Calculated properties

Task: estimate the PBE0@PBE result for LaLuO3 [P3m1].
Answer: calculated E_g^dir 6.787 eV
In the lab, LaLuO3 (Pnma) shows an optical gap of 5.6 eV (at an unstated temperature, on a single crystal).

Q: What does DFT-LDA give for HfCl4 [P2/c] (+2% uniaxial strain along [100], other dimensions held)?
A: The E_strained − E_unstrained is 1.120 meV/atom and the uniaxial tensile stress (negative in compression) is 0.717 GPa.

Task: estimate the SevenNet-0 (machine-learned potential) result for LaPO4 [Cmcm].
Answer: volume per atom 11.9 A^3/atom
As measured, LaPO4 (P21/c) has a volume of 12.79 Å³/atom (diffraction).

Task: estimate the DFT (PBEsol) result for W6AlSiC4 [P-6m2] (+1% uniaxial strain along [1-100]).
Answer: volume per atom 12.2 A^3/atom

Task: estimate the AM05 result for Cd4ZnTe5 [R3m].
Answer: m_h* (harmonic average over directions) 0.158 m₀

Q: What does DFT (PBEsol) give for Pb3ZrTi2O9 [Pm] (+0.8% uniaxial strain parallel to [001])?
A: The lattice parameter along the a axis is 5.778 Å, the b-axis lattice constant is 3.954 Å, the lattice parameter c is 9.008 Å, the density ρ is 7.960 g/cm3, the average nearest-neighbor distance is 2.019 Å and the shortest Ti–neighbor distance in the first coordination shell is 1.750 Å.

Q: What does DFT (PBEsol) give for K2SbNbO6 [Fm-3m]?
A: The heat of formation is -2.14 eV per atom.

Task: estimate the DFT-LDA result for VPtNi [Imm2] (-2% uniaxial strain parallel to [100]).
Answer: electronic DOS in a window of about ±0.2 eV centered on the Fermi energy 0.742 states/eV per atom and Fermi-surface average of v_F 3.937 10⁵ m/s

Q: What does DFT (PBE) give for ZnSiN2 [P3m1] (under +0.75% shear between [11-20] and [1-100])?
A: The calculated E_g^dir is 0.597 eV.

Task: estimate the optB88-vdW result for Ga2TeSe [Cm].
Answer: heat of formation -0.49 eV per atom

Q: What does DFT (PBE) give for ZnTe [P63mc]?
A: The calculated electronic band gap is 1.08 eV.
Experimentally, ZnTe (F-43m) has a band gap of 2.26 eV (298 K).

Q: What does SevenNet-l3i5 (machine-learned potential) give for MgNiZn [Imma] (-1.5% uniaxial strain parallel to [100])?
A: The E_strained − E_unstrained is 1.046 meV/atom and the uniaxial tensile stress (negative in compression) is -1.547 GPa.

Task: estimate the DFT (r2SCAN) result for GeSi7 [Pm] (-1.2% uniaxial strain parallel to [001]).
Answer: E_strained − E_unstrained 1.656 meV/atom and uniaxial tensile stress (negative in compression) -2.158 GPa

Task: estimate the DFT (PBEsol) result for Cs2FCl [R-3m] (remark: without LO-TO splitting).
Answer: highest Γ-point phonon frequency 173 cm^-1

Task: estimate the PET-OMat-S (machine-learned potential) result for WCr7 [P2/m].
Answer: incompressibility 211 GPa

Task: estimate the revPBE result for GeSi2 [P3m1].
Answer: softest optical mode frequency at q = 0 (negative if unstable) 75.08 cm^-1